tetragonal spinel V2MnO4 (I41/amd) / DFT-r2SCAN / volume 11 Å^3/atom [expt.: V2MnO4 (Fd-3m): volume = 11.04 Å³/atom (diffraction)]
Th3CoSi2 (thorium cobalt silicide) (Pnma) / DFT-r2SCAN / compression modulus 84 GPa